First-principles data

crystal & space group & system & theory & remark & result & experimental value \\
\hline
Ba1 Na2 Sn1 Te4(110) surface & I-42m, tetragonal & - & r2SCAN+rVV10 & - & IP 4.5 eV & - \\
Ba4 Fe2 O16 Si3 Zn3 & P1, triclinic & - & HSE & - & V/N 15 Å³/atom & - \\
trirutile Cr₂WO₆ & - & - & r2SCAN+U & - & V/N 10 Å³/atom & volume 10.28 Å³/atom (diffraction) \\
Be8 C3 Mg1 N2(01-12) surface & P-3m1, trigonal & - & r²SCAN & - & γ_surf 1.4 J m⁻² & - \\
beryllium silicon nitride (BeSiN₂) & R32, rhombohedral & (01-12) facet & r²SCAN & - & γ_surf 1.6 J m⁻² & - \\
Cl1 N2 S2 Se1 & Pbca, orthorhombic & - & HSE06+D3 & - & total magnetic moment per atom 0.0 μB/atom & - \\
Ag1 Cr1 In8 & Pm-3m, cubic & - & r²SCAN & - & density 6.80 g/cc; crystal binding energy relative to isolated atoms 2.47 eV/atom; density of states at the Fermi energy 0.55 per eV per atom & - \\
Fe1 O2 Zn1 & Pmc2₁, orthorhombic & - & r2SCAN+U & - & V/N 12 Å³/atom & - \\
O4 Ru1 Sb1 & I4₁md, tetragonal & - & r²SCAN & - & largest atomic magnetic moment 0.56 μB; Js 0.00 T; min(E_non-FM) − EFM -13 meV per magnetic atom & - \\
C4 Fe2 Na1 Y1 & Amm2, orthorhombic & - & r²SCAN & - & formation energy 0.1 eV/atom & - \\
Sr4Nb5O15 & C2/m & (100) surface & r²SCAN & - & γ_surf 1.4 J m⁻² & - \\
As4 Mg1 Ni5 & Pmmn, orthorhombic & - & r2SCAN+rVV10 & - & calculated VBM–CBM gap 0.0 eV & - \\
O15 V5 W1 & Cm, monoclinic & - & SCAN & the magnetic order is undecided & largest atomic magnetic moment 0.29 μB; Js 0.04 T; Fermi-level spin polarization magnitude 100 %; min(E_non-FM) − EFM 0.0 meV per magnetic atom & - \\
Sc2O3 & R-3c & - & r2SCAN+U & - & V/N 12 Å³/atom & Sc2O3 (Ia-3): volume 11.96 Å³/atom (diffraction) \\
Co3MnSe4 & P-3m1 & - & r2SCAN+rVV10 & - & total magnetic moment per atom 0.0 μB/atom & - \\
phosphorus pentoxide (P₂O₅) & Pnma, orthorhombic & - & r2SCAN+rVV10 & - & shear modulus 30 GPa; Young's modulus 75 GPa & P2O5 (amorphous): shear modulus 12.1 GPa, Young's modulus 31.1 GPa \\
O4 Os1 V1 & I4₁md, tetragonal & - & HSE & - & HSE06-calculated average altermagnetic (AM) splitting of opposite-spin bands 0.102 eV & - \\
Co7 Ge1 & Im-3m, cubic & double counting: fixed, bands: pbesol, kelvin: 600 & PBEsol+DMFT at 600 K with a fixed double counting & - & proportion of states on the magnetic ions at the poorer edge of the DMFT band gap, defined as 0 if the gap is absent or set by a broad band 0.00 % & - \\
nickel disilicide (NiSi₂) & Fm-3m, cubic & (111) facet, non-spin-polarized & r²SCAN & - & γ_surf 1.1 J m⁻² & - \\
CaB4O7 & Pmn21 & (010) surface & r²SCAN & - & IP 6.5 eV & - \\
Th₂FeRuC₂H₂ & Pmmm, orthorhombic & double counting: fixed, bands: r2scan, kelvin: 600 & r2SCAN+DMFT at 600 K with a fixed double counting & - & proportion of states on the magnetic ions at the poorer edge of the DMFT band gap, defined as 0 if the gap is absent or set by a broad band 0.00 % & - \\
Re9Os9B2 & P-6m2 & - & r²SCAN & - & density 20.90 g/cc; energy above the convex hull of competing phases 33 meV/atom; crystal binding energy relative to isolated atoms 7.68 eV/atom; density of states at the Fermi energy 0.50 per eV per atom & - \\
Cr1 N2 W1 & Cmcm, orthorhombic & - & r²SCAN & - & total magnetic moment per atom 0.0 μB/atom & - \\
cobalt tantalate (CoTa₂O₆) & Pbcn, orthorhombic & - & r2SCAN+U & the magnetic order is undecided & total magnetic moment per atom 0.3 μB/atom & - \\